Sn2CaSrSe2S2 in I4/mmm / DFT (r2SCAN) / atomic volume 26.5 Å3/atom
BeNa2SiSe4 in I-42m / DFT (r2SCAN) / atomic volume 21.5 Å3/atom
Sn2NiGd in Pnma / DFT (r2SCAN) / atomic volume 21.9 Å3/atom
2H-molybdenum disulfide in P6_3/mmc / r2SCAN+rVV10 / atomic volume 18.1 Å3/atom [observed: volume 17.86 Å³/atom (diffraction)]